First-principles data

formula  symmetry  case  functional  remark  result  observed
HfSn3S6Se2  P3m1  -  PET-OMAD-S+D3(BJ) (machine-learned potential)  -  G_VRH 26.21 GPa; modulus of elasticity (Hill average) 65.65 GPa; C11 128.5 GPa; C12 37.92 GPa; C13 20.41 GPa; C33 43.77 GPa  -
Mg4La4Li3CdIn4  P-43m, cubic  -  HSE06  -  theoretical band gap E_g 0.0 eV  -
RbYIn2Cl6  R3, rhombohedral  -  r²SCAN+rVV10  -  electron band mass 1.03 mₑ  -
MgPt2Ga  Fm-3m, cubic  -  WC  -  DOS within ~0.2 eV of E_F 0.436 states/eV per atom; avg. Fermi velocity v_F 7.944 10⁵ m/s  -
Ga2Sb2Se3Te3  Imm2  on the lattice of Sc2Sb2Se3Te3  r2SCAN  -  DOS within ~0.2 eV of E_F 0.409 states/eV per atom  -
CH7In3O  P-1, triclinic  -  rVV10  -  electron band mass 0.70 mₑ  -
V8Au  I4/mmm  +1% uniaxial strain along [001]  PBEsol  -  mean atomic volume 13 Å3/atom  -
ordered In0.5Ga0.5As0.5Sb0.5  P4/mmm, tetragonal  -  PBEsol  -  bulk modulus B 66 GPa  -
Pd2CdIn5  Amm2, orthorhombic  external pressure of 1 GPa  PET-OMAD-S (machine-learned potential)  -  mean atomic volume 20 Å3/atom  -
WRh2Al3  P4/mmm, tetragonal  -  PBEsol  -  E_form -0.6 eV per atom  -
Y2ScHf3Ir6  Immm  -  r2SCAN  -  E_form -0.9 eV per atom  -
La2PtAs2  P6_3/mmc, hexagonal  +3% (0001) biaxial strain  r2SCAN  -  cell length a 4.506 Å; lattice parameter c 14.96 Å; density 7.859 g/cm³; mean NN distance 2.929 Å; shortest La–neighbor distance in the first coordination shell 3.146 Å; distance from La to its farthest first-shell neighbor 3.264 Å  -
Rb2AgLuF6  Fm-3m, cubic  -  HSE06  -  E_form -3.1 eV per atom  -
CsNbCl3  P6_3/mmc, hexagonal  lattice parameters set to CsVCl3 values  HLE17  doubtful: a missing or small moment may come from starting with too little spin, or none  theoretical band gap E_g 0.0 eV  -
LaRu3B2  P6/mmm, hexagonal  -  MS-B86bl  -  DOS within ~0.2 eV of E_F 0.687 states/eV per atom  -
MgY2Ni9  R3m, rhombohedral  -0.75% (10-10) biaxial strain  PBEsol  -  lattice parameter c 23.49 Å; density 7.636 g/cm³; mean NN distance 2.487 Å; shortest Ni–neighbor distance in the first coordination shell 2.380 Å; distance from Ni to its farthest first-shell neighbor 2.443 Å; (10-10) out-of-plane strain 0.686 %  -
Ta3Si5Ge  C2, monoclinic  -  r²SCAN+SOC  -  mean atomic volume 15 Å3/atom  -
Sr2AsCl  R-3m, rhombohedral  -  HISS  -  min. optical phonon freq. at Γ (imag. as negative) 76.96 1/cm  -
Cu3BiTe4  I-42m, tetragonal  -  MACE-MPA-0 (machine-learned potential)  -  bulk modulus B 40 GPa  -
MnP-type PdGe  Pnma  -3.6% biaxial strain in the (001) plane  PBEsol  -  mean atomic volume 15 Å3/atom  unstrained PdGe (Pnma): volume 15.75 Å³/atom (diffraction)
iron  Fm-3m, cubic  +1% [111] uniaxial strain  PBEsol  -  DOS within ~0.2 eV of E_F 1.647 states/eV per atom; avg. Fermi velocity v_F 3.741 10⁵ m/s; degree of spin polarisation around E_F -8.72 %; tension-positive uniaxial stress 5.845 GPa  -
chalcopyrite copper indium sulfide  I-42d, tetragonal  -  HSE06  -  E_onset (α = 10 μm⁻¹) 1.441 eV; R at 589 nm 26.74 %; RI at 589 nm 3.031; k (589 nm) 0.548; RI at 193 nm 2.593; k (193 nm) 1.834  refractive index 2.6 (chalcopyrite)
C14H4I6N4  P-1, triclinic  -  PET-MAD-S 1.6+D3(BJ) (machine-learned potential)  -  G_VRH 5.85 GPa; modulus of elasticity (Hill average) 14.73 GPa; Hill-averaged Poisson ratio 0.258  -
Cr2NbVO8  Pmmm, orthorhombic  -  PET-OMat-S (machine-learned potential)  -  bulk modulus B 198 GPa  -